First-principles data

Formula, Symmetry, Case, Functional, Result, measured
S1 Se2 Zr2 (101̄) surface, "C2/m, no. 12", -, r2SCAN meta-GGA, work function 4.07 eV, -
Al2 Ge3 La2, "C2/m, no. 12", -, r2SCAN+rVV10, formation energy -0.69 eV/atom, -
PbAl4O8, C2/m, (20-1) surface, r2SCAN meta-GGA, ionization potential 8.09 eV, -
Cu6CdFe2Sn3S12, I-4, -, r2SCAN meta-GGA, free path beyond which half of the heat is carried at 300 K by the Boltzmann equation in r2SCAN 144.3 nm; share of the heat-carrying phonons' scattering that is by four-phonon collisions at 300 K by the Boltzmann equation in r2SCAN 17.1 %, -
As4 Cd1 Ge1 In2, "I4̄2m, no. 121", -, r2SCAN+rVV10, bulk modulus 62 GPa, -
TaMo2B2, P4/mbm, -, "Eliashberg theory (on r2SCAN's linear response, with PBEsol's spin-orbit correction)", "coherence length without defects in r2SCAN, with any correction for spin-orbit coupling 38 nm; product of λ and the phonons' mean square energy in r2SCAN, with any correction for spin-orbit coupling 702 meV²; logarithmic mean energy of the phonons that couple in r2SCAN, with any correction for spin-orbit coupling 23.8 meV", -
As1 S2 Sb2 (201̄) surface, "C2/m, no. 12", -, r2SCAN+rVV10, surface energy 0.27 J/m2, -
Ga1 O4 Sc1 Zn1, "P4₁22, no. 91", gap: G0W0, G0W0 from r2SCAN, "calculated least direct gap by G0W0, before the exciton 5.66 eV", -
N1 Pt2 Zr4 (100) surface, "Fd3̄m, no. 227", -, r2SCAN+rVV10, surface energy 2.35 J/m2, -
ScMo2, Fd-3m, -, r2SCAN with the coupling to phonons, Sommerfeld coefficient γ in r2SCAN 11.13 mJ/(mol K²), -
Sc2ZrN3, P-3m1, -, r2SCAN meta-GGA, magnetic moment 0.00 μB/atom, -
ordered Mg₀.₈Zn₀.₂S, "R3m, no. 160", -, r2SCAN+rVV10, lattice thermal conductivity in its best direction at 300 K by the Boltzmann equation in r2SCAN 20.30 W/(m K), -
Ga2 O2 Sc5, "Imma, no. 74", -, isotropic Eliashberg theory in r2SCAN, "superconducting temperature by isotropic Eliashberg theory in r2SCAN, with any correction for spin-orbit coupling 0.2 K", -
Hf6 Ni1 Sb2, "P6̄2m, no. 189", -, r2SCAN meta-GGA, formation energy -0.55 eV/atom, -
ordered Hf₀.₅Zr₀.₅Mo, "Fm3̄m, no. 225", -, r2SCAN meta-GGA, largest atomic moment 0.25 μB; magnetisation 0.11 T; size of the spin polarisation at Fermi level 9 %, -
Y4Zr3O12, P-1, -, "r2SCAN, from the elastic constants", longitudinal sound speed of a polycrystal 7.16 km/s; shear sound speed of a polycrystal 3.88 km/s; Debye temperature from the elastic constants 542 K, -
Cu2Ga2Te3Se, C2, (101) surface, r2SCAN+rVV10, surface energy 0.53 J/m2, -
TbCrGeO5, Pbam, "gap: own, wavelength: 589, thickness: 500", r2SCAN+U with independent particles and r2SCAN+U's gap, spread of the onset of absorption between polarisations 0.04 eV; absorption coefficient at 589 nm 0.00 per μm; limiting solar efficiency of a film 500 nm thick 0.5 %; electronic permittivity by independent particles 4.36; Abbe number 25.7, -
Os3 Sc2 Ta1 (021) surface, "Cmmm, no. 65", -, r2SCAN meta-GGA, work function 3.63 eV, -
C3 Nb2 Zr1, "P3̄m1, no. 164", -, DFT (PBEsol), phonon-limited resistivity at 300 K along the best direction 21.46 μΩ cm; ratio of the highest to the lowest resistivity by direction 1.02; phonon-limited resistivity at 77 K by Ziman's formula 1.94 μΩ cm; rise of the phonon-limited resistivity with temperature at 300 K 0.445 % per K; Drude lifetime of the electrons at 300 K 7.2 fs; plasma energy in PBEsol 5.59 eV, -
Mo1 N3 Y1, "C2/c, no. 15", "temperature: 300, mass of: Mo, mass: 184.0", "Boltzmann equation in the hybrid HSE06, with Mo's mass set to 184", "share of the lattice thermal conductivity that is tunnelling between modes at 300 K by the Boltzmann equation in HSE06, with one element's mass changed 4.72 %; share of the heat-carrying phonons' scattering that is by four-phonon collisions at 300 K by the Boltzmann equation in HSE06, with one element's mass changed 3.6 %; free path beyond which half of the heat is carried at 300 K by the Boltzmann equation in HSE06, with one element's mass changed 43.5 nm; lattice thermal conductivity along a at 300 K by the Boltzmann equation in HSE06, with one element's mass changed 6.20 W/(m K); lattice thermal conductivity along b at 300 K by the Boltzmann equation in HSE06, with one element's mass changed 5.02 W/(m K); lattice thermal conductivity along c at 300 K by the Boltzmann equation in HSE06, with one element's mass changed 9.47 W/(m K)", -
Zr2Be2Hg, P4/mbm, -, r2SCAN meta-GGA, density 8.19 g/cm³; energy above competing phases -47 meV/atom; cohesive energy 4.18 eV/atom; states at Fermi level 0.29 per eV per atom, -
Ba1 O2 Sn1 (010) surface, "P2₁/c, no. 14", -, r2SCAN meta-GGA, surface energy 0.25 J/m2, -
Cs2(O2)Br, C2/m, (11-1) surface, r2SCAN+rVV10, ionization potential 3.80 eV, -
Cu2 O5 V1, "P2₁/c, no. 14", -, r2SCAN+U, calculated least direct gap 0.79 eV, -
Ba3 Nb4 O12, "Im3̄m, no. 229", -, Boltzmann equation in the hybrid HSE06, "share of the lattice thermal conductivity that is tunnelling between modes at 300 K by the Boltzmann equation in HSE06 8.48 %; mean width of the phonons, as a share of their frequency, at 300 K by the Boltzmann equation in HSE06 1.94 %", -
Cu1 Lu1 O2, "P6₃/mmc, no. 194", -, r2SCAN meta-GGA, bulk modulus 136 GPa, -
As1 Mg1 P1 Sn1, "I2₁2₁2₁, no. 24", -, r2SCANh, volume 26.1 Å³/atom, -
zinc oxide, -, -, r2SCAN meta-GGA, volume 11.8 Å³/atom, "volume = 11.90 Å³/atom (298 K, diffraction)"
ThCr2Si2-type LaCo₂Si₂ (105) surface, -, -, r2SCAN meta-GGA, work function 3.22 eV, -
In3 Mg3 Y2, "Pmmm, no. 47", -, r2SCAN meta-GGA, magnetic moment 0.00 μB/atom, -
bixbyite indium oxide, -, -, r2SCAN+rVV10, calculated band gap 1.65 eV, band gap = 2.9 eV (cubic bixbyite)